Within r²SCAN+rVV10, rhombohedral Cs₃Er₂Br₉ [R3̄c] (remark: without LO-TO splitting) is found to have a highest zone-center phonon frequency of 199 cm⁻¹. orthorhombic La2CoO4 [Cmce] was studied in r²SCAN+U (remark: without LO-TO splitting), where its highest zone-center phonon frequency equals 686 cm⁻¹. Within r2SCAN, monoclinic Gd₃Si₂O₆Cl₅ [C2/m] (remark: has imaginary modes; without LO-TO splitting) is found to have a highest zone-center phonon frequency of 1120 cm⁻¹. Within r²SCAN+rVV10, tetragonal Ba₂Sr₂Bi₂S [I4/mmm] (remark: without LO-TO splitting) is found to have a highest zone-center phonon frequency of 327 cm⁻¹. Within r²SCAN+U+rVV10, monoclinic Al₂VCl₈ [C2/c] (remark: without LO-TO splitting) is found to have a highest zone-center phonon frequency of 548 cm⁻¹. PdTiTeO6 [P-31c] was studied in r2SCAN (remark: without LO-TO splitting), where its highest zone-center phonon frequency equals 678 cm⁻¹. tetragonal Cs₃MnI₅ [I4/mcm] was studied in r²SCAN+U+rVV10 (remark: without LO-TO splitting), where its highest zone-center phonon frequency equals 203 cm⁻¹. monoclinic Co₅SbO₈ [C2/c] was studied in r²SCAN+U (remark: without LO-TO splitting), where its highest zone-center phonon frequency equals 670 cm⁻¹. Within r²SCAN+rVV10, monoclinic AgAlCl₅ [C2/c] (remark: without LO-TO splitting) is found to have a highest zone-center phonon frequency of 534 cm⁻¹. orthorhombic CdAsP [I2₁2₁2₁] was studied in r2SCAN (remark: without LO-TO splitting), where its highest zone-center phonon frequency equals 365 cm⁻¹. Within r2SCAN, tetragonal NaGdRe₄O₁₆·4H₂O [P4̄n2] (remark: without LO-TO splitting) is found to have a highest zone-center phonon frequency of 3622 cm⁻¹. orthorhombic Cs₂CoCl₄ (caesium tetrachlorocobaltate) [Pnma] was studied in r²SCAN+U+rVV10 (remark: without LO-TO splitting), where its highest zone-center phonon frequency equals 332 cm⁻¹. Within r2SCAN, tetragonal potassium antimony hexafluoride [P4₂/mcm] (remark: has imaginary modes; without LO-TO splitting) is found to have a highest zone-center phonon frequency of 685 cm⁻¹. Within r2SCAN, monoclinic BaZnV₂O₇ (barium zinc divanadate) [P2₁/c] (remark: without LO-TO splitting) is found to have a highest zone-center phonon frequency of 983 cm⁻¹. Within r2SCAN, tetragonal Ba₃Sc₂O₆ [I4/mmm] (remark: without LO-TO splitting) is found to have a highest zone-center phonon frequency of 637 cm⁻¹. Within r²SCAN+rVV10, hexagonal MoSe₂ (molybdenum(IV) selenide) [P6̄m2] (remark: without LO-TO splitting) is found to have a highest zone-center phonon frequency of 354 cm⁻¹. As measured, MoSe2 (monolayer, P63/mmc) has a highest zone-centre phonon of 355.1 cm⁻¹ (monolayer, 4 K, near-resonant Raman).